With r²SCAN, we obtain for a Cl-for-Se substitution (Cl_Se) in Ba3InSe4Br (Fmmm, no. 69) (sublattice concentration 1/16) a theoretical widest gap near the Fermi level of 1.640 eV and a theoretical gap between filled and empty levels of 0.639 eV. Calculations on an Ir-for-Sn substitution (Ir_Sn) in alpha-PbO2-type tin(IV) oxide (sublattice concentration 1/8) with r2SCAN+D3(BJ)-ATM yield a theoretical widest gap near the Fermi level of 0.888 eV and a theoretical gap between filled and empty levels of 0.697 eV. In the lab, SnO2 (Pbcn) shows a band gap of 3.74 eV (film, optical transmission). With HSE, we obtain for a neutral Sr vacancy (8-fold site) in Sr4HfO6 (R-3c) (44-atom cell) a theoretical widest gap near the Fermi level of 4.057 eV, a theoretical gap between filled and empty levels of 0.752 eV, a net spin moment of the cell of 2 μB and a largest spin moment on one atom of 0.679 μB. Calculations on a neutral vacant Pt site (Va_Pt) (site 2 of 4) in Ti2PtNiGe2 (Pm, no. 6) (48-atom host supercell) with r²SCAN yield a theoretical widest gap near the Fermi level of 0.457 eV and a theoretical gap between filled and empty levels of 0.457 eV.